Simulation summary

* SrBi2O4 (strontium bismuth oxide) (C2/m, No. 12), P = 1 GPa: r²SCAN+rVV10 calculated energy band gap 2.93 eV
* ordered TaMo0.5W0.5PtAl5 (Fmm2, No. 42), P = 5 GPa: vdW-DF2 calculated energy band gap 0.00 eV
* vanadium digermanide (P6222, No. 180), +2% biaxial strain parallel to (0001), zero out-of-plane strain: MGGAC calculated energy band gap 0.00 eV
* Ba3Sc2Cu2O5S2 (I4/mmm, No. 139), +1% biaxial strain parallel to (110), zero out-of-plane strain: hybrid DFT (HSE06) calculated energy band gap 2.99 eV [experimental value: unstrained Ba3Sc2Cu2O5S2 (I4/mmm): band gap = 3.24 eV (powder, diffuse reflectance)]
* Ag3SnTe4 (silver tin telluride) (Pmn21, No. 31): hybrid DFT (HSE06) calculated energy band gap 0.00 eV
* COSe (R3m, No. 160), +1.5% equibiaxial strain in (10-10): rVV10 calculated energy band gap 3.61 eV
* ordered CrTeBr0.5I0.5 (Pmm2, No. 25), collinear AFM, moments changing sign from one (110) plane to the next: hybrid DFT (HSE06) calculated energy band gap 0.74 eV
* potassium uranate (I4/mmm, No. 139): rVV10+U calculated energy band gap 2.77 eV